Simulation summary

GaZr<sub>4</sub>C<sub>3</sub>(0001) slab (P6<sub>3</sub>/mmc)
functional: r2SCAN
DFT-r2SCAN adsorption energy of atomic hydrogen: -1.46 eV

NbThGe<sub>2</sub>(101) slab (Pnma)
functional: r²SCAN+rVV10
work function Φ: 3.55 eV

GaMgLa(11-20) slab (P-62m)
functional: r2SCAN
surface energy γ: 1.04 J/m²

TiZr<sub>5</sub>N<sub>6</sub> (C2/m)
functional: PBEsol
E<sub>form</sub>: -1.90 eV atom⁻¹

Hg<sub>3</sub>K<sub>2</sub>Ge<sub>2</sub>Se<sub>8</sub> (Aea2), neutral Se vacancy defect
functional: r²SCAN+rVV10
total magnetic moment difference (cell with one vacancy minus perfect cell): 0.00 μ_B

Sc<sub>2</sub>C (P-3m1)
functional: r2SCAN
crystal density: 3.13 g/cm^3
decomposition energy (negative if stable): 26 meV per atom
E<sub>coh</sub> per atom: 5.78 eV atom⁻¹
N(E<sub>F</sub>): 0.44 per eV per atom

Ca3Al3SbSi2O14 (P321)
functional: an estimate of Ce³⁺'s light (PBEsol ΔSCF and a learned potential's force constants, scaled to measurement)
estimated photon energy of 5d → 4f emission from trivalent cerium: 3.07 eV

Pt<sub>4</sub>La<sub>4</sub>Sr (I4/m)
functional: r2SCAN
remark: with spin-orbit coupling
decomposition energy (negative if stable): 41 meV per atom

Ge<sub>5</sub>TeSe<sub>4</sub>(10-14) slab (R3m)
functional: r²SCAN+rVV10
surface energy γ: 0.46 J/m²

Zr<sub>2</sub>Ge (P-62m)
functional: r2SCAN
volume per atom: 20.4 Å^3/atom

RuAsTe (P2<sub>1</sub>/c), neutral As vacancy defect
functional: r²SCAN+rVV10
total magnetic moment difference (cell with one vacancy minus perfect cell): 1 μ_B

ZnNi<sub>3</sub>(213) slab (I4/mmm)
functional: r2SCAN
surface energy γ: 2.08 J/m²

CdCu<sub>2</sub>SiTeS<sub>3</sub> (Cm), neutral Cu vacancy defect
functional: r2SCAN
total magnetic moment difference (cell with one vacancy minus perfect cell): 0.00 μ_B

MgLa<sub>6</sub>Si<sub>2</sub> (Immm)
functional: r2SCAN
average energy of a set of vacancies: 0.92 eV

Gd<sub>2</sub>BaSe<sub>6</sub> (Immm)
functional: r2SCAN
calculated bandgap energy: 0.18 eV

SrAgP (P63/mmc)
functional: HSE06
calculated bandgap energy: 0.89 eV